DFT results

AlOF (space group Pmn21)
functional: HSE06 hybrid DFT
theoretical electronic band gap: 6.5 eV

LaPt3B (space group P4mm, #99), (111)-oriented surface
functional: r2SCAN+rVV10
surface energy σ: 1.6 J/m²

Rb2Si5O11 (space group C2)
functional: HSE06 hybrid DFT
theoretical smallest direct gap: 6.09 eV

Os(0001) (ε = +2%, T = 25 °C, p = 1000 Pa)
functional: PBE
lowest exchange energy Eex with the second layer: 0.00 eV
O + H barrier height: 1.63 eV
barrier to reaction between OH and H: 0.86 eV

FeSi-type OsSi (space group P2_13, #198)
functional: r2SCAN meta-GGA
mean atomic volume: 13 Å^3/atom
experiment: volume = 13.22 Å³/atom (diffraction)

SiC: 4H-SiC with 3 Cl and 1 Si added, in charge state +2, structure 4984c3
functional: PBEsol
relative energy (starting structure = 0): 2.32 eV

La3Mg3Ni2Au (space group Pnma, #62), (011)-oriented surface, ISPIN = 1
functional: r2SCAN meta-GGA
surface energy σ: 1.0 J/m²

Mg(OH)I (space group Pnma, #62)
functional: r2SCAN+rVV10
magnetization M: 0.0 Bohr magnetons per atom

NaLuSe2 (space group R-3m, #166)
functional: r2SCAN+rVV10
heat of formation: -1.9 eV atom⁻¹

Cs2Pt (space group P6_3/mmc, #194), (0001)-oriented surface
functional: DFT (PBE)
ionization energy: 2.0 eV

HfO2: monoclinic HfO2 with 1 C, 1 F and 3 H added, and 1 O removed, structure bb65e8
functional: PBEsol
relative energy (starting structure = 0): -2.73 eV

La2Ni2Si (space group I4/mmm, #139)
functional: r2SCAN meta-GGA
mean atomic volume: 21 Å^3/atom

Ca3GeO5 (space group P6_3mc, #186)
functional: r2SCAN meta-GGA
mean atomic volume: 14 Å^3/atom

La2ScInO6 (space group R3)
functional: r2SCAN meta-GGA
heat of formation: -3.3 eV atom⁻¹

FeOCl-type ZrNCl
functional: HSE06 hybrid DFT
theoretical electronic band gap: 2.9 eV
experiment: ZrNCl (R-3m): band gap = 3.0 eV

cubic K2SiH6
functional: HSE06 hybrid DFT
theoretical smallest direct gap: 3.57 eV

Ba(BrO3)2 (space group Fdd2, #43)
functional: r2SCAN meta-GGA
heat of formation: -0.7 eV atom⁻¹
experiment: Ba(BrO3)2 (phase not stated): formation enthalpy = -752.66 kJ/mol (298 K)

C15 ScIr2 (space group Fd-3m)
functional: DFT (PBE)
mean atomic volume: 17 Å^3/atom
experiment: volume = 16.53 Å³/atom (diffraction)

ThCoP (space group I4_1md, #109)
functional: r2SCAN meta-GGA
heat of formation: -1.1 eV atom⁻¹

tin-doped Al42Ga6N48 subjected to +1.5% strain
functional: HSE (32% exact exchange)
formation energy relative to the unstrained binary compounds: 6 meV per cation

cubic solid solution of 20% AlN in GaN doped with magnesium to 10^18.5 cm⁻³, grown at 700 °C with an anion share of 1 and a hydrogen partial pressure of 10^−2 bar, and post-annealed at 600 °C
functional: r2SCAN
remark: hydrogen from H2 or its compound with the anion, whichever gives it the lower chemical potential
Fermi level at room temperature: 0.130 eV

KLiO2 (space group P63/mmc)
functional: r2SCAN meta-GGA
heat of formation: -1.3 eV atom⁻¹

Dy2Tm3Pd2Tl (space group I-42m, #121), H in an interstitial position (H_i)
functional: r2SCAN meta-GGA
remark: 4f moments left out
E_bind (single H interstitial): 1.24 eV
volume occupied by a single inserted H atom: 0.0 Å³
ΔM_tot of the cell on adding one H atom: -1.17 μB

MoB2P4 (space group P6_3/mmc, #194)
functional: r2SCAN meta-GGA
heat of formation: -0.4 eV atom⁻¹

Ni3Sb3Te (space group P3m1), (0001) surface
functional: RPBE
RPBE adsorption energy of C: 4.00 eV
ΔE_ads(CH3) at the RPBE level: 1.04 eV
RPBE adsorption energy of C relative to that of CH3: 2.96 eV

CaHf(BO3)2 (space group R-3, #148)
functional: r2SCAN meta-GGA
theoretical electronic band gap: 5.7 eV

RbAlMo2O8 (space group P-3m1)
functional: r2SCAN meta-GGA
high-frequency dielectric constant ε∞ (r2SCAN): 2.87

HO–Si–Si–Cl dimers at +1% strain
functional: DFT (PBE)
energy cost of strain and steric crowding: 0.05 eV per dimer
ionization potential: 4.96 eV

ZrO2: monoclinic ZrO2 with 3 C and 1 H added, and 2 O removed, in charge state +1, structure 576e4f
functional: PBEsol
relative energy (starting structure = 0): 0.01 eV

NaAl(CO3)2 (space group R-3, #148)
functional: r2SCAN meta-GGA
magnetization M: 0.0 Bohr magnetons per atom

CH3SeH bound to a Ge homodimer on the (100) face of germanium at an applied strain of −2%
functional: CCSD(T) embedded in MP2
E_bind (molecular adsorption): 0.871 eV
H-transfer barrier: 0.142 eV
binding energy of the dissociatively adsorbed molecule: 2.51 eV
energy released on dissociation: 1.64 eV

YScO2Te (space group I4mm)
functional: HSE06 hybrid DFT
magnetization M: 0.0 Bohr magnetons per atom